Computed values

| formula | symmetry | system | theory | remark | result | measured |
|---|---|---|---|---|---|---|
| NbTa3N5 | Cm, no. 8 | - | r²SCAN | - | DOS within ~0.2 eV of E_F 0.172 states/eV per atom | - |
| Zr2S2SeTe | Cm, no. 8 | at p = 1 GPa | rev-vdW-DF2 | - | length of lattice vector a 13.73 Å; b-axis length 3.718 Å; c lattice constant 6.449 Å; density 5.103 g cm⁻³; average nearest-neighbor distance 2.625 Å; avg. NN distance at the Zr site (6 neighbors) 2.677 Å | - |
| CuAu3 | I4/mmm, no. 139 | - | HSE06 | - | volume 16.3 Å³ per atom | CuAu3 (Pm-3m): volume 17.07 Å³/atom (diffraction) |
| Bi3PtNi | P21/m, no. 11 | at p = 2 GPa | r2SCAN+rVV10 | - | volume 22.4 Å³ per atom | - |
| Mn3Co5 | Pmm2, no. 25 | - | PET-OMat-S (machine-learned potential) | - | B_0 90 GPa | - |
| VW3S7Te | P3m1 | - | HSE06+D3(BJ) | - | DOS within ~0.4 eV of E_F 0.059 states/eV per atom; near-E_F spin polarization -10.84 %; maximum local spin moment 1.053 Bohr magnetons | - |
| CdB2GeO6 | R-3, no. 148 | - | TASK | - | computed E_g^dir 5.590 eV | - |
| changchengite (BiIrS) | - | -2.4% [001] uniaxial strain | vdW-DF-cx | - | computed E_g^dir 1.166 eV | - |
| FeTaAs | P-62m, no. 189 | - | WC | - | magnetization M 0.16 Bohr magnetons per atom | - |
| rutile HfO2 | P42/mnm | - | GW (G0W0@PBEsol) | - | computed E_g^dir 5.654 eV | HfO2 (monoclinic, P21/c): smallest direct gap 5.61 eV (powder, 300 K, diffuse reflectance) |
| Zn2MgCd3Se5Te | Cm, no. 8 | - | HSE06 | - | computed E_g^dir 1.863 eV | - |
| Rh6PdCu | C2 | - | OFR2 | - | computed E_g 0.00 eV | - |
| FePd5Sb | P4/mmm | -1.5% uniaxial strain along [110] | MACE-MPA-0 (machine-learned potential) | - | E_strain 1.649 meV/atom; uniaxial stress σ (positive in tension) -2.167 GPa | - |
| As2Se3 | C2/m, no. 12 | at p = 1.5 GPa | HSE06+D3 | - | computed E_g^dir 1.063 eV; hole conductivity effective mass (directional harmonic mean) 0.329 m₀ | As2Se3 (phase not stated) at ambient pressure: smallest direct gap 2.0 eV (single crystal, 300 K, optical absorption) |
| Mn3VTe8 | R-3m, no. 166 | - | BEEF-vdW | - | DOS within ~0.4 eV of E_F 0.549 states/eV per atom; near-E_F spin polarization 27.34 %; maximum local spin moment 3.149 Bohr magnetons | - |
| Zr3PdNiCuAl3 | P-6 | +1.5% biaxial strain in the (11-20) plane | PBEsol | - | volume 16.6 Å³ per atom | - |
| Bi4Sc2Ba3 | C2/m, no. 12 | -1.5% equibiaxial strain in (100) | r²SCAN | doubtful | hole conductivity effective mass (directional harmonic mean) 0.877 m₀ | - |
| Ag2Mn2AsS6 | C2/m, no. 12 | spins antiparallel between neighbouring (100) planes | r²SCAN | - | magnetization M 0.00 Bohr magnetons per atom | - |
| Cr2OSBr2 | Pmmn, no. 59 | at p = 1 GPa | HISS | - | magnetization M 1.00 Bohr magnetons per atom | - |
| Ga2SbP | Pmc21 | on the lattice of Ga2AsP | GAM | - | θ_D^el 325.8 K | - |
| ZnCdTe2 | P-4m2, no. 115 | +3% [110] uniaxial strain | r²SCAN | - | strong optical absorption onset E_onset at 10 μm⁻¹ 2.557 eV; R(589 nm) 27.52 %; index of refraction at 589 nm 3.189; k (589 nm) 0.225; index of refraction at 193 nm 1.573; k (193 nm) 2.386 | - |
| Xe | P63/mmc, no. 194 | - | optB86b-vdW | - | computed E_g^dir 6.120 eV | Xe (fcc, Fm-3m): band gap 9.3 eV |
| C2H6Cl5TaTe | Cmc21, no. 36 | - | RS-DDH | - | computed E_g 3.78 eV | - |
| W4Ge3Si5 | Cm, no. 8 | - | PET-MAD-S 1.6 (machine-learned potential) | - | G_VRH 157.2 GPa; Young's modulus (Voigt–Reuss–Hill average) 369.3 GPa; Poisson's ratio (Hill) 0.175; isotropic aggregate V_P 6.071 km/s; polycrystalline transverse sound velocity 3.811 km/s; θ_D^el 518.5 K | - |
| Ag3ZrF7 | R3m | - | PBEsol | - | E_form -2.18 eV/atom | - |
| Cu5Co2Al | C2/m, no. 12 | - | PET-OMat-S (machine-learned potential) | - | G_VRH 53.09 GPa; Young's modulus (Voigt–Reuss–Hill average) 142.0 GPa; Poisson's ratio (Hill) 0.337; isotropic aggregate V_P 5.144 km/s; polycrystalline transverse sound velocity 2.549 km/s; θ_D^el 374.6 K | - |
| YbKBr3 | Pm-3m, no. 221 | +0.75% equibiaxial strain in (111) | PBEsol | - | electron effective mass 0.36 m₀ | - |
| cubic ZnTe | - | - | r²SCAN | - | volume 28.5 Å³ per atom | volume 28.08 Å³/atom (diffraction) |
| Sn2GeSe6 | - | ultrathin sheet, in-plane ε_xx = ε_yy = -1% | PBEsol | - | CBM depth below vacuum 5.39 eV | - |
| Y2MnCuSi4 | Amm2 | on the lattice of La2MnCuSi4 | PBEsol | - | magnetization M 0.23 Bohr magnetons per atom | - |
| Pt3AgRu4 | P2/m | - | PBEsol | - | computed E_g 0.00 eV | - |
| HfZrPdS6 | P1 | +2% biaxial strain in the (010) plane, other dimensions held | HSE06+D3 | - | computed E_g 1.60 eV | - |